GGA-PBEsol gives 1T''-niobium ditelluride a volume of 25 Å³/atom. When it is measured, the volume is 26.20 Å³/atom (diffraction).

GGA-PBE gives a (1 0 0) slab of tetragonal GaIn2NAs2 (space group I-4m2, #119) (t_film = 8.0 Å) a work function of 4.6 eV.

GGA-PBE gives the (100) surface of α-cristobalite GeO2 (space group P41212) (7.4 Å film) (remark: doubtful: it includes the strain energy of another functional's geometry) a surface energy of 0.5 J/m2.

GGA-PBEsol predicts that the (11-20) surface of Ca2N (space group R-3m) (3.6 Å film) (remark: doubtful) has a work function of 2.1 eV. In the lab, Ca2N (R-3m) shows a work function of 2.6 eV (photoemission).

GGA-PBE gives HfTi2GeO8 (space group Pm) a volume of 17 Å³/atom.

revPBE predicts that the (010) surface of In3Al2GaP3As3 (space group Cm) (12.3 Å film) has a calculated smallest direct gap of 1.552 eV.

AM05 predicts that a (10-10) slab of hexagonal MgIn5 intermetallic (space group P-62m, #189) (t_film = 15.1 Å) has a work function of 3.7 eV.

HSE predicts that the P_{Te} defect (next to 3 In) in trigonal InGaSeTe (space group P3m1, #156) (25% P-doped) (remark: doubtful) has a net spin moment of the cell of 0.125 μB and a largest spin moment on one atom of 0.066 μB.

GGA-PBEsol predicts that a (1 0 0) slab of monoclinic Ni2GeSi (space group P21, #4) (t_film = 9.3 Å) has a work function of 4.7 eV.

MACE-MPA-0+D3(BJ) (machine-learned potential) predicts that LaYScAlO6 (space group I-4) has an energy of mixing from LaYAl2O6 and LaYSc2O6 in the I-42m structure of -0.571 meV/atom.

r²SCAN predicts that a (0 0 1) slab of epsilon-iron monosilicide (t_film = 4.4 Å) has a largest spin moment on one atom of 2.388 μB.

GGA-PBEsol gives monoclinic Cs2Y2Hg2Se3S3 (space group Cm, #8) an electron effective mass of 0.25 m_e.

MACE-MPA-0 (machine-learned potential) gives trigonal Pb3S2Se (space group P-3m1, #164) a volume of 28 Å³/atom.

GGA-PBE gives a (0 1 0) slab of monoclinic Zr4CN3 (space group C2/m, #12) (t_film = 8.1 Å) a density of states within about 0.2 eV of the Fermi level of 0.373 states/eV per atom.

DFT-LDA predicts that the Ta_{V} defect in body-centered cubic vanadium (1 of 32 replaced) has a density of states within about 0.4 eV of the Fermi level of 1.603 states/eV per atom.

GGA-PBE predicts that a (0001) slab of 4H hexagonal silver (t_film = 16.5 Å) has a surface energy of 0.8 J/m2. In experiments on Ag (Fm-3m), the mean surface energy is 1.14 J/m² (crystal-vapour).

r²SCAN gives orthorhombic AuCuSn2 intermetallic (space group Imm2, #44) a density of states within about 0.2 eV of the Fermi level of 0.313 states/eV per atom.

GGA-PBE predicts that a (0 0 1) slab of monoclinic Zn2Te3O8 (space group C2/c, #15) (t_film = 17.3 Å) has an ionization potential of 5.8 eV.

SevenNet-0 (machine-learned potential) gives the (11-20) surface of NbMoCN (space group P3m1) (5.9 Å film) a surface energy of 1.6 J/m2.

GGA-PBE gives the (11-20) surface of CuPt-ordered InGaAs2 (space group R3m) (6.2 Å film) an electron affinity of 4.5 eV.

GGA-PBE predicts that a (11-20) slab of hexagonal RbBa2PCl2 (space group P-6m2, #187) (t_film = 8.9 Å) has an ionization potential of 2.7 eV.

r²SCAN gives a (0 1 0) slab of orthorhombic cobalt nickel silicide CoNiSi2 (space group Pmc21, #26) (t_film = 11.6 Å) (remark: doubtful: it includes the strain energy of another functional's geometry) a surface energy of 3.2 J/m2.

MACE-MPA-0 (machine-learned potential) gives the Mn_{Cr} defect in cubic Cr3Ga intermetallic (space group Pm-3n, #223) (1 of 24 replaced) a substitution energy of 0.0 eV.

PBE+D3(BJ) gives trigonal InGa3Se3S (space group P3m1, #156) a shear modulus (Hill average) of 18.16 GPa, a Young's modulus (Hill average) of 45.33 GPa, an elastic constant C11 of 84.91 GPa and an elastic constant C12 of 22.83 GPa.